First-principles data

Task: estimate the HSE06 hybrid DFT result for Ba5Ta2O9Cl2 (space group P63/mmc).
Answer: theoretical band gap E_g 4.99 eV

Q: What does HSE06 hybrid DFT give for Pt2SeS3 (space group C2/m)?
A: The theoretical band gap E_g is 1.45 eV.

Task: estimate the HSE06 hybrid DFT result for Cs2RbInP2 (space group Ibam).
Answer: theoretical band gap E_g 1.56 eV

Q: What does r²SCAN+rVV10 give for TeOF2 (space group Pca21)?
A: The theoretical band gap E_g is 3.84 eV.

Q: What does HSE06 hybrid DFT give for MnTl2SnPo4 (space group I-42m)?
A: The theoretical band gap E_g is 0.48 eV.

Task: estimate the HSE06 hybrid DFT result for La2MoO6 (space group C2/c).
Answer: theoretical band gap E_g 3.73 eV
Measurements on La2MoO6 (I-42m) find a band gap of 3.65 eV (powder, absorption edge from reflection spectrum).

Task: estimate the HSE06 hybrid DFT result for ordered Hg0.5Zn0.5S (space group P3m1).
Answer: theoretical band gap E_g 1.43 eV

Task: estimate the r²SCAN+rVV10 result for Tb(NO3)3 (space group P21/c) (remark: 4f levels left out).
Answer: theoretical band gap E_g 3.89 eV

Q: What does HSE06 hybrid DFT give for NiP2S6 (space group C2)?
A: The theoretical band gap E_g is 0.99 eV.

Q: What does r2SCAN meta-GGA give for BaCrS3 (space group Pnma)?
A: The theoretical band gap E_g is 0.00 eV.

Q: What does HSE06 hybrid DFT give for Ba5V5O14 (space group C2)?
A: The theoretical band gap E_g is 1.96 eV.

Q: What does HSE06 hybrid DFT give for BaLuAgSe3 (space group Cmcm)?
A: The theoretical band gap E_g is 2.05 eV.

Q: What does HSE06 hybrid DFT give for C4H12N2O6V2 (space group P21/c)?
A: The theoretical band gap E_g is 4.92 eV.

Task: estimate the HSE06 hybrid DFT result for RaCeMn2O5 (space group P4/mmm).
Answer: theoretical band gap E_g 0.00 eV

Q: What does GW (G₀W₀@r²SCAN) give for chalcopyrite AgGaS2?
A: The theoretical band gap E_g is 2.36 eV.
When it is measured, the band gap is 2.64 eV (300 K, direct, absorption).

Q: What does HSE06 hybrid DFT give for Tl3YI6 (space group C2)?
A: The theoretical band gap E_g is 3.27 eV.